DFT results

[r2SCAN+rVV10 with HSE06 band edges] orthorhombic BaLaAgSe₂S in Cmcm, La-site Zr (remark: further charges may be stable): number of unpaired electrons in the +1 charge state = 0.00, number of unpaired electrons in the 0 charge state = 1
[r2SCAN] CrNb3S6 in P6322: net magnetic moment μ = 0.30 μ_B/atom [observed: saturation moment per atom 0.32 μB (hexagonal Nb3CoS6 type, single crystal, 2 K, SQUID magnetometry)]
[r2SCAN] antifluorite magnesium stannide in Fm3̄m, neutral Sn vacancy, under tin-rich conditions: Δμ_tot = 0.0 Bohr magnetons
[HSE06] monoclinic ZrO2 in P21/c, Ga on Zr's site next to La on Zr's site: metastable double acceptor level (−/2−) above E_v = 1.43 eV, metastable double acceptor level (−/2−) below E_c = 3.78 eV